Computed values

crystal & symmetry & system & observed & functional & remark & result \\
\hline
monoclinic ZnCuAg$_2$ & C2/m & - & - & DFT-LDA & - & electronic DOS in a window of about ±0.2 eV centered on the Fermi energy 0.250 states/eV per atom; mean Fermi velocity ⟨v$_F$⟩ 11.66 10⁵ m/s \\
trigonal V$_2$TiSi$_2$C$_5$ & P3m1 & - & - & r2SCAN+SOC & - & electronic DOS in a window of about ±0.2 eV centered on the Fermi energy 0.447 states/eV per atom \\
hexagonal AuYGe & P6$_3$mc & - & - & r2SCAN meta-GGA & - & enthalpy of formation -0.9 eV atom⁻¹ \\
tetragonal CuNa$_2$LiO$_2$ & I4/mmm & - & - & DFT (PBEsol) & - & volume per atom 14 A^3/atom \\
MoSe2 & P-6m2 & - & MoSe2 (hexagonal, P63/mmc): density 6.9 g/cm³ (298 K) & r2SCAN+rVV10 & - & D$_{calc}$ 6.231 g/cm³; mean NN distance 2.527 Å; a-axis length 3.302 Å; c 7.164 Å; mean bond length between the Se site and its 3 nearest neighbours 2.527 Å \\
hexagonal AlP (aluminum monophosphide) & P$\bar{6}$m2 & - & - & DFT-LDA & - & volume per atom 16 A^3/atom \\
trigonal Mo$_2$Ti$_2$Se$_5$Te$_3$ & P3m1 & +2% biaxial strain in the (0001) plane & - & vdW-DF-cx & - & volume per atom 24 A^3/atom \\
tetragonal NiNbSi$_2$ & P4/nmm & - & - & HSE06 hybrid DFT & - & volume per atom 14 A^3/atom \\
trigonal ZnCaFr$_2$I$_6$ & P$\bar{3}$m1 & - & - & r2SCAN meta-GGA & - & enthalpy of formation -1.6 eV atom⁻¹ \\
scheelite-type scandium orthovanadate & I4$_1$/a & +1.5% biaxial strain in the (001) plane, other dimensions held & unstrained ScVO4 (I41/amd): optical gap 3.49 eV (77 K, lowest band of the luminescence excitation spectrum) & evGW0@r2SCAN & - & calculated minimum vertical band gap 4.540 eV \\
monoclinic Bi$_3$AgO$_6$ & P2/m & on the lattice of CuBi3O6 & - & r2SCAN meta-GGA & - & lowest q = 0 optical phonon frequency ν$_{opt}$ (minus sign if imaginary) 48.77 1/cm \\
SrMgLa2 & Pmm2 & - & - & MS0 & - & volume per atom 37 A^3/atom \\
orthorhombic BeSrBaAs$_2$ & Cmc2$_1$ & - & - & HSE12s+SOC & - & volume per atom 29 A^3/atom \\
PtRh4Au4 & I4/mmm & - & - & DFT-LDA & - & net spin moment 0.2 μB per atom \\
orthorhombic Co$_2$Fe$_3$Zr & Imm2 & - & - & PBEsol+DMFT & - & maximum dynamically screened moment of a d shell in the paramagnetic state 2.595 μ_B; largest instantaneous d-shell moment m$_{inst}$ 2.796 μ_B \\
monoclinic CsGeFBr$_2$ & P2$_1$/m & - & - & r2SCANh+SOC & - & volume per atom 30 A^3/atom \\
SnPb2CGe2 & I-4m2 & - & - & HSE06 hybrid DFT & without LO-TO splitting & highest-frequency Γ mode without LO–TO splitting 434 1/cm \\
BaCdCuAs2 & I-4m2 & - & - & DFT (PBEsol) & - & volume per atom 22 A^3/atom \\
rhombohedral ordered ScSe$_{0.5}$S$_{0.5}$ & R3m & - & - & optPBE-vdW & - & enthalpy of formation -1.9 eV atom⁻¹ \\
orthorhombic ZnPdZr$_4$ & Cmmm & - & - & r2SCAN+SOC & - & calculated bandgap energy 0.0 eV \\
orthorhombic CuCaCsSe$_2$ & Cmme & - & - & HSE06 hybrid DFT & - & volume per atom 35 A^3/atom \\
TiMo4Al3 & I4/mmm & - & - & r2SCAN meta-GGA & - & electronic DOS in a window of about ±0.2 eV centered on the Fermi energy 0.555 states/eV per atom \\
beta-zirconium monosilicide & - & +2% biaxial strain in the (010) plane & - & LAK & doubtful & mean Fermi velocity ⟨v$_F$⟩ 4.373 10⁵ m/s \\
rhombohedral Al$_2$Co$_6$Zr$_3$Y & R3m & - & - & PET-OMat-S (machine-learned potential) & - & arithmetic mean of the Voigt and Reuss shear moduli 63.82 GPa; modulus of elasticity (Hill average) 167.2 GPa; highest phonon frequency at q = 0 for the cell used in the calculation 421.6 1/cm; ΔH$_{mix}$ relative to Zr$_2$Co$_3$Al (R$\bar{3}$m) and Y$_2$Co$_3$Al (R$\bar{3}$m) 13.57 meV per atom; ν$_H$ 0.310; polycrystalline longitudinal sound velocity 5.668 km s⁻¹ \\